Calculated properties

When silicon dioxide (SiO<sub>2</sub>) [I4<sub>1</sub>/amd] (-1.6% uniaxial strain along [100]) is calculated with BKS (force field) (remark: without LO-TO splitting), the highest-frequency Γ mode without LO–TO splitting is 1045 1/cm. In experiments on unstrained SiO2 (P42/mnm), the highest zone-centre phonon is 966.2 cm⁻¹ (Raman).
When AlGa<sub>3</sub>N<sub>3</sub>Sb [Pmm2] is calculated with PET-MAD-S 1.6 (machine-learned potential) (remark: doubtful: it relaxed to a cell whose proportions differ from the given one's by over 8%; without LO-TO splitting), the highest-frequency Γ mode without LO–TO splitting is 744 1/cm.
We ran SevenNet-l3i5 (machine-learned potential) on NbLaSr<sub>2</sub>O<sub>6</sub> [P4/mmm] (remark: without LO-TO splitting) and found that its highest-frequency Γ mode without LO–TO splitting is 750 1/cm.
When NiCoTe<sub>2</sub> [P-3m1] is calculated with DFT (PBEsol) (remark: without LO-TO splitting), the highest-frequency Γ mode without LO–TO splitting is 241 1/cm.
When rock-salt strontia [Fm-3m] is calculated with DFT (PBEsol) (remark: without LO-TO splitting), the highest-frequency Γ mode without LO–TO splitting is 206 1/cm. In the lab, SrO (Fm-3m) shows a highest zone-centre phonon of 227 cm⁻¹ (infrared dielectric response).
We ran DFT (PBEsol) on LiInO [P4/mmm] (+4.5% biaxial strain in the (110) plane, other dimensions held) (remark: without LO-TO splitting) and found that its highest-frequency Γ mode without LO–TO splitting is 359 1/cm.
When SnPbSr<sub>2</sub>O<sub>6</sub> [P4/mmm] is calculated with MACE-MPA-0 (machine-learned potential) (remark: without LO-TO splitting), the highest-frequency Γ mode without LO–TO splitting is 713 1/cm.
We ran PET-OMAD-S (machine-learned potential) on strontium zirconium selenide (SrZrSe<sub>3</sub>) [P6<sub>3</sub>/mmc] (remark: without LO-TO splitting) and found that its highest-frequency Γ mode without LO–TO splitting is 295 1/cm.
We ran DFT (PBE) on ω-titanium (+0.5% uniaxial strain along [11-20]) (remark: without LO-TO splitting) and found that its highest-frequency Γ mode without LO–TO splitting is 218 1/cm.
We ran PET-OMAD-S (machine-learned potential) on Ag<sub>2</sub>Ba<sub>2</sub>CTe [P-6m2] (remark: without LO-TO splitting) and found that its highest-frequency Γ mode without LO–TO splitting is 208 1/cm.
We ran PBE+D3(BJ) on PtHfS<sub>4</sub> [P2/m] (+2% uniaxial strain along [100], other dimensions held) (remark: without LO-TO splitting) and found that its highest-frequency Γ mode without LO–TO splitting is 344 1/cm.
When WTeO<sub>6</sub> [P2<sub>1</sub>] is calculated with PET-OMat-S (machine-learned potential) (remark: without LO-TO splitting), the highest-frequency Γ mode without LO–TO splitting is 972 1/cm.
We ran PBE+D3 on CdS [P63mc] (on the lattice of CdSe) (remark: without LO-TO splitting) and found that its highest-frequency Γ mode without LO–TO splitting is 258 1/cm. In experiments on CdS (F-43m), the highest zone-centre phonon is 246 cm⁻¹ (film, 4.1 nm, 100 K, in situ resonant Raman).
When WTi [Cmmm] (-1% biaxial strain in the (001) plane) is calculated with revPBE (remark: without LO-TO splitting), the highest-frequency Γ mode without LO–TO splitting is 234 1/cm.
We ran PBE+D3(BJ) on tantalum diselenide (TaSe<sub>2</sub>) [P6<sub>3</sub>/mmc] (remark: without LO-TO splitting) and found that its highest-frequency Γ mode without LO–TO splitting is 273 1/cm.
We ran SevenNet-0 (machine-learned potential) on Al<sub>3</sub>CuNiCo [Cmcm] (remark: doubtful: it relaxed to a cell whose proportions differ from the given one's by over 8%; without LO-TO splitting) and found that its highest-frequency Γ mode without LO–TO splitting is 383 1/cm.